Computed values

Formula, Space group, Method, Remark, Result, experiment
PdPtNi2, P4/mmm, PBEsol, -, C12 186.6 GPa; C13 193.3 GPa; C33 283.1 GPa; C44 131.0 GPa; largest single-site spin moment (m_max) 0.748 μB; ν (Hill average) 0.324, -
tetragonal FePt2Hg, P4/mmm, PBEsol, -, C12 115.3 GPa; C13 162.2 GPa; C33 246.7 GPa; C44 50.44 GPa; largest single-site spin moment (m_max) 3.038 μB; ν (Hill average) 0.368, -
rhombohedral LaAlF6, R-3, AM05, -, C12 25.09 GPa; C13 56.54 GPa, -
tetragonal MnCuSe2, P-4m2, r2SCAN+rVV10, -, C12 19.88 GPa; C13 19.79 GPa; C33 32.11 GPa; C44 9.65 GPa; largest single-site spin moment (m_max) 3.993 μB; ν (Hill average) 0.290, -
cubic CrCu3, Fm-3m, PBEsol, not the ground state, C12 140.7 GPa; C44 109.3 GPa; largest single-site spin moment (m_max) 2.990 μB; ν (Hill average) 0.384, -
Sc2TiAl, Fm-3m, PBEsol, -, C12 70.30 GPa; C44 66.88 GPa; largest single-site spin moment (m_max) 1.602 μB; ν (Hill average) 0.305, -
tetragonal HfTiMoCo, P4mm, PBEsol, -, C12 171.4 GPa; C13 117.1 GPa; C33 281.2 GPa; C44 54.69 GPa; largest single-site spin moment (m_max) 0.210 μB; ν (Hill average) 0.356, -
monoclinic Fe2GaC, C2/m, PBEsol, not the ground state; doubtful: it relaxed to a cell whose proportions differ from the given one's by over 8%, C12 150.1 GPa; C13 167.8 GPa; C33 281.6 GPa; C44 57.64 GPa; largest single-site spin moment (m_max) 0.854 μB; ν (Hill average) 0.367, -
cubic WMnCrAl, F-43m, PBEsol, -, C12 176.7 GPa; C44 144.1 GPa; largest single-site spin moment (m_max) 1.217 μB; ν (Hill average) 0.284; longitudinal sound velocity v_l (polycrystalline) 6.203 km/s; polycrystalline shear wave velocity 3.406 km/s, -
cubic Hf2VW, Fm-3m, PBEsol, -, C12 124.6 GPa; C44 51.93 GPa; largest single-site spin moment (m_max) 1.997 μB; ν (Hill average) 0.360; longitudinal sound velocity v_l (polycrystalline) 3.930 km/s; polycrystalline shear wave velocity 1.835 km/s, -
tetragonal Mn2PtPd, P4/mmm, PBEsol, not the ground state, C12 95.20 GPa; C13 158.3 GPa; C33 214.9 GPa; C44 105.4 GPa; largest single-site spin moment (m_max) 3.871 μB; ν (Hill average) 0.328, "ordered moment = 4.093 μB (L1_0 (CuAu-I type), Pt/Pd disordered, for Mn, 296 K, neutron powder diffraction)"
cubic Fe3In, Pm-3m, PBEsol, -, C12 153.4 GPa; C44 120.7 GPa; largest single-site spin moment (m_max) 2.412 μB; ν (Hill average) 0.328; longitudinal sound velocity v_l (polycrystalline) 5.412 km/s; polycrystalline shear wave velocity 2.740 km/s, -
tetragonal FeIrNi, I4mm, PBEsol, -, C12 124.2 GPa; C13 194.4 GPa; C33 312.5 GPa; C44 170.0 GPa; largest single-site spin moment (m_max) 2.280 μB; ν (Hill average) 0.280, -
tetragonal ZrVRu2, P4/mmm, PBEsol, -, C12 177.9 GPa; C13 158.6 GPa; C33 349.0 GPa; C44 77.93 GPa; largest single-site spin moment (m_max) 0.576 μB; ν (Hill average) 0.331, -
cubic Ti2VW, Fm-3m, PBEsol, -, C12 132.2 GPa; C44 36.20 GPa; largest single-site spin moment (m_max) 1.297 μB; ν (Hill average) 0.394; longitudinal sound velocity v_l (polycrystalline) 4.734 km/s; polycrystalline shear wave velocity 1.978 km/s, -
tetragonal FeRhAl2, P4/mmm, PBEsol, -, C12 145.1 GPa; C13 133.3 GPa; C33 347.6 GPa; C44 134.8 GPa; largest single-site spin moment (m_max) 0.413 μB; ν (Hill average) 0.255, -